According to HSE06, MoTi2Ta2P5 (P-6m2) has a theoretical band gap Eg of 0.00 eV.
According to HISS+SOC, ordered RbLi2P0.5Sb0.5 (Pmm2) (cell parameters taken from Cs2Li4PSb) has a theoretical band gap Eg of 1.09 eV.
According to LDA, barium indate (C2/m) has a theoretical band gap Eg of 1.68 eV. Measurements on Ba2In2O5 (Ima2) find an optical gap of 2.94 eV (at an unstated temperature, by diffuse reflectance spectroscopy, on a polycrystal).
According to HSE06, NbNa3Se4 (I-43m) has a theoretical band gap Eg of 2.11 eV.
According to HSE06, Al2GaAs3 (P3m1) (+2.4% (11-20) biaxial strain, out-of-plane dimension fixed) has a theoretical band gap Eg of 1.56 eV.
According to HSE06, Ga2Ge2O7 (C2/m) has a theoretical band gap Eg of 4.46 eV.
According to HSE06, AlInMgO4 (R3m) (+1% [0001] uniaxial strain) has a theoretical band gap Eg of 4.27 eV.
At the LDA level, ordered ZrSSe0.5Te0.5 (P3m1) (ε_biax = +1% in the (0001) plane) shows a theoretical band gap Eg of 0.00 eV.
At the DD-RSH-CAM level, CoSrO6Br (P312) shows a theoretical band gap Eg of 5.49 eV.
At the HSE06 level, Ga2PdPtSr (I-4m2) shows a theoretical band gap Eg of 0.00 eV.
At the r2SCAN level, bismuth indate (Pna2_1) (ε_biax = +2.4% in the (001) plane) shows a theoretical band gap Eg of 3.34 eV.
At the evGW0@r2SCAN level, ordered IrAsTe0.5Se0.5 (P2_1) shows a theoretical band gap Eg of 1.37 eV.
At the SOGGA11-X level, Ti2ZrGeO8 (Pmmm) shows a theoretical band gap Eg of 5.10 eV.
According to HSEsol, YLiOS (P4/nmm) has a theoretical band gap Eg of 3.96 eV.
According to optB88-vdW, Sc4RuCo (I422) has a theoretical band gap Eg of 0.00 eV.
At the M06-SX level, Sc2SSe2 (Immm) shows a theoretical band gap Eg of 1.50 eV.
According to HSE06, ordered KCaI0.5Br2.5 (P1) has a theoretical band gap Eg of 5.39 eV.
At the HSE06 level, Ta2HfB6 (P6/mmm) (on the lattice of Ta2NbB6) shows a theoretical band gap Eg of 0.00 eV.
According to HSE06, calcium carbide (P4_2/mnm) has a theoretical band gap Eg of 3.20 eV.
At the rev-vdW-DF2 level, CTe2 (Pa-3) shows a theoretical band gap Eg of 1.18 eV.
At the GLLB-SC level, Bi4Sb2S3 (P-3m1) (+1.5% biaxial strain in the (0001) plane) (remark: doubtful: the k-points may have missed a band edge, or a crossing of bands) shows a theoretical band gap Eg of 0.96 eV.
At the HSE06 level, ordered CuIn0.5Ga0.5S2 (I-4) shows a theoretical band gap Eg of 1.71 eV.
At the DD-RSH-CAM level, Na7TaO6 (R3) shows a theoretical band gap Eg of 6.33 eV.
At the HSE12s level, CdTi2Cl4 (C2/m) (P = 2 GPa) shows a theoretical band gap Eg of 0.00 eV.